First-principles data

* (010)-oriented orthorhombic In<sub>3</sub>PAsSb surface [Imm2], film thickness 4.4 Å: PW91 ionization energy 4.80 eV
* (11-20)-oriented rhombohedral Hg<sub>2</sub>STe surface [R3m], film thickness 8.8 Å: PBEsol ionization energy 5.19 eV
* (110)-oriented cubic rubidium fluorosilicate surface [Fm-3m], film thickness 12.2 Å: PBEsol ionization energy 8.00 eV
* (010)-oriented orthorhombic Cd<sub>2</sub>BeSSe<sub>2</sub> surface [Imm2], film thickness 12.3 Å: PBEsol ionization energy 5.47 eV
* (100)-oriented TlSe-type indium monotelluride surface, film thickness 4.3 Å: HSEsol ionization energy 5.40 eV
* (101)-oriented tetragonal bismuth oxytelluride surface [I4/mmm], film thickness 7.6 Å: PBE+D4 ionization energy 4.08 eV
* 3R-indium monoselenide, freestanding sheet, layer count 3: r2SCAN+D3(BJ) ionization energy 5.75 eV
* CrSnTe<sub>3</sub>, freestanding sheet: PBE+U ionization energy 4.71 eV
* 3C-SiC [F-43m], (110) surface, 7.8 Å film, hydrogen-capped: RPBE ionization energy 4.96 eV
* P, Sb substituting for P in a sheet, 5.56% Sb: HSE06@PBE (remark: doubtful) ionization energy 6.54 eV
* (110)-oriented zinc blende cadmium telluride surface, film thickness 13.8 Å: PW91 ionization energy 5.28 eV; vs measured: ionisation energy 5.8 eV ((110) face)
* sinoite (disilicon dinitride oxide), (010) facet, film thickness 8.3 Å: PBE ionization energy 6.55 eV
* wurtzite InN [P63mc], (10-10) surface, 12.3 Å film: PBEsol ionization energy 5.18 eV
* BiLaO<sub>2</sub>I<sub>2</sub>, freestanding sheet: PBE+rVV10L (remark: doubtful) ionization energy 6.44 eV
* Zr<sub>8</sub>N<sub>8</sub>Cl<sub>6</sub>IBr, freestanding sheet: r2SCAN (remark: doubtful) ionization energy 6.83 eV
* rhombohedral arsenic selenide [R-3m], freestanding sheet, layer count 2: LDA ionization energy 5.41 eV